DFT results

HSE06 predicts that ilmenite CdTiO3 (R-3) has a formation energy of -2.39 eV per atom. In the lab, it shows a formation enthalpy of -1231 kJ/mol (298 K, Barin's thermochemical tables).